Calculated properties

optB88-vdW run on CdCl2 (P-3m1, No. 164) finished: calculated bandgap energy = 3.36 eV; vs expt.: CdCl2 (R-3m): band gap 6.4 eV (single crystal, near-normal-incidence reflectance)
PBEsol run on violarite (FeNi2S4) (Fd-3m, No. 227), -1.5% equibiaxial strain in (110) finished: calculated bandgap energy = 0.00 eV
LDA run on Ca2TiVO6 (P4/mmm), at 6 GPa finished: calculated bandgap energy = 0.00 eV
PBE0@PBE run on ordered Na0.5Li0.5TaO3 (R3, No. 146) finished: calculated bandgap energy = 5.88 eV
PBEsol run on ordered In0.5Al0.5N (P3m1, No. 156), -0.8% equibiaxial strain in (0001) finished: calculated bandgap energy = 0.90 eV; vs expt.: In0.5Al0.5N (alloy, wurtzite, P63mc): optical gap 2.56 eV (film, sputtered on sapphire, degenerate n-type 10^20-10^21 cm-3, Burstein-Moss shifted)
HSE06 run on TaVO4 (P2/m, No. 10) (remark: not the ground state) finished: calculated bandgap energy = 1.99 eV
PBE run on WVO4 (P2/m, No. 10), +0.75% uniaxial deformation along [001] finished: calculated bandgap energy = 0.00 eV
LDA run on SbNbS4 (Cmmm, No. 65) finished: calculated bandgap energy = 0.00 eV
GW (G0W0@PBE) run on rock-salt AgCl, +1.6% strain along the [001] axis, no transverse cell relaxation finished: calculated bandgap energy = 2.37 eV; vs expt.: unstrained AgCl (rock-salt, Fm-3m): band gap 3.2 eV (300 K, indirect)
revPBE+D3(BJ) run on GeSi3O8 (C2/m), +1% biaxial strain in the (100) plane finished: calculated bandgap energy = 3.54 eV
HSE06@PBE run on In3Al3P2As4 (Cm, No. 8), +1.6% equibiaxial strain in (010) finished: calculated bandgap energy = 1.34 eV
GW (G0W0@PBE) run on BAl3N4 (Pm, No. 6) finished: calculated bandgap energy = 5.78 eV
GW (G0W0@LDA) run on wurtzite MgO (P63mc) finished: calculated bandgap energy = 6.03 eV; vs expt.: MgO (Fm-3m): band gap 7.8 eV (direct)
HSE06@PBE run on HfSi4C5 (P3m1, No. 156) finished: calculated bandgap energy = 1.88 eV
HSE06 run on cristobalite-type AlPO4 (I-4, No. 82) finished: calculated bandgap energy = 7.44 eV; vs expt.: AlPO4 (phase not stated): optical gap 8.1 eV
HSEsol run on Pb2FeNbO6 (Pmm2, No. 25), ferromagnetic (100) sheets with alternating magnetization finished: calculated bandgap energy = 2.90 eV; vs expt.: PbFe0.5Nb0.5O3 (perovskite, Cm): band gap 2.67 eV (ceramic)